Calculations on NbMoC₂ in Pmm2 (+0.5% biaxial strain parallel to (001)) with CHGNet 0.3.0 (machine-learned potential) yield an atomic volume of 11.2 A^3/atom.

With LDA, we obtain for ordered W₀.₅Mo₀.₅O₃ in P4mm an atomic volume of 13.6 A^3/atom.

Calculations on zinc(II) chloride (ZnCl₂) in R3̄m (at 1 GPa) with PBE+D3(BJ) yield an atomic volume of 20.4 A^3/atom. Experiment gives ZnCl2 (P21/c) at ambient pressure a volume of 25.10 Å³/atom (diffraction).

Calculations on MoTiS4 in Cmmm with PBEsol yield an atomic volume of 18.4 A^3/atom.

Calculations on ordered HgSe₀.₅Te₀.₅ in P3m1 with r²SCAN yield an atomic volume of 32.7 A^3/atom.

Calculations on SrHfNi₄Si₄ in C2/m (-3% biaxial strain parallel to (010)) with MACE-MPA-0 (machine-learned potential) yield an atomic volume of 14.5 A^3/atom.

Calculations on ordered SnS₀.₅Te₀.₅ in P4/mmm with PBE yield an atomic volume of 29.3 A^3/atom.

With PBE, we obtain for rock-salt indium(II) selenide (at 1 GPa) an atomic volume of 25.4 A^3/atom.

Calculations on wurtzite Si₀.₅Ge₀.₅ with SevenNet-l3i5 (machine-learned potential) yield an atomic volume of 21.9 A^3/atom.

Calculations on NaCrSe₂ in C2/m (at 2 GPa) with PBE (remark: not the ground state) yield an atomic volume of 20.2 A^3/atom. In the lab, NaCrSe2 (R-3m) at ambient pressure shows a volume of 20.50 Å³/atom (300 K, diffraction).

Calculations on Lu₃ZrP₄ in Pm3̄m with PBE yield an atomic volume of 20.3 A^3/atom.

With PET-MAD-S 1.6 (machine-learned potential), we obtain for Mg₃HgSTe₃ in Pmm2 (uniaxially strained by -0.5% along [100]) an atomic volume of 31.3 A^3/atom.

With PBE, we obtain for Cd₂Bi in P6₃/mmc (at 1.5 GPa) an atomic volume of 26.2 A^3/atom.

Calculations on SiSn in P63/mmc with PBEsol yield an atomic volume of 21.9 A^3/atom.

Calculations on AlTaO4 in C2/m (-2.25% uniaxial strain along [010]) with PBEsol yield an atomic volume of 11.7 A^3/atom. In the lab, unstrained AlTaO4 (C2/m) shows a volume of 11.73 Å³/atom (diffraction).

With r²SCAN, we obtain for K2NiF4-type Sr₂MnO₄ (uniaxially strained by -1% along [110]) an atomic volume of 12.8 A^3/atom. Experiment gives unstrained Sr2MnO4 (I4/mmm) a volume of 12.80 Å³/atom (diffraction).

With vdW-DF-cx, we obtain for ordered W₀.₂₅Mo₀.₇₅S₂ in Cm an atomic volume of 17.5 A^3/atom.

With PBE, we obtain for TaRuRhCo in Pmmm an atomic volume of 13.9 A^3/atom.

Calculations on CaSn in Cmcm with r²SCAN yield an atomic volume of 30.4 A^3/atom.

Calculations on InCrV2O8 in C2/m (-1% biaxial strain in the (001) plane) with PBEsol yield an atomic volume of 12.3 A^3/atom.

Calculations on CSi7 in Cm (+0.75% biaxial strain in the (001) plane) with PET-OMat-S (machine-learned potential) yield an atomic volume of 17.7 A^3/atom.

Calculations on Zr₂GeO₆ in P3̄m1 with MACE-MPA-0 (machine-learned potential) yield an atomic volume of 10.7 A^3/atom.

Calculations on MoSSe in P6₃mc with LDA yield an atomic volume of 18.2 A^3/atom.

With EAM (force field), we obtain for Cu3Au-type Pt₃Pb an atomic volume of 18.8 A^3/atom. As measured, it has a volume of 16.71 Å³/atom (diffraction).

Calculations on SrAl₂B₂S₇ in R32 with PBE+D3(BJ) yield an atomic volume of 26.4 A^3/atom.

Calculations on BaFeCoAs₂ in I4̄m2 (+1% biaxial strain parallel to (001)) with PBE yield an atomic volume of 20.0 A^3/atom.

Calculations on ordered RuGe₀.₂₅Si₀.₇₅ in R3 (-1.5% biaxial strain parallel to (0001)) with PBEsol yield an atomic volume of 12.9 A^3/atom.

With PBEsol, we obtain for CdSrHg2 in Fm-3m an atomic volume of 25.1 A^3/atom.

With PBEsol, we obtain for copper thiogallate (CuGaS₂) in P3m1 (-2% biaxial strain parallel to (0001)) an atomic volume of 18.3 A^3/atom. When unstrained CuGaS2 (I-42d) is measured, the volume is 18.72 Å³/atom (diffraction).

With PET-MAD-S 1.6 (machine-learned potential), we obtain for GaAlAs2 in Cm (-1.6% biaxial strain in the (100) plane) an atomic volume of 22.3 A^3/atom.

With SevenNet-l3i5+D3(BJ) (machine-learned potential), we obtain for ordered W₀.₅Mo₀.₅Se₂ in P6̄m2 an atomic volume of 20.0 A^3/atom.

With PBEsol, we obtain for SnGeCO in R3m an atomic volume of 14.6 A^3/atom.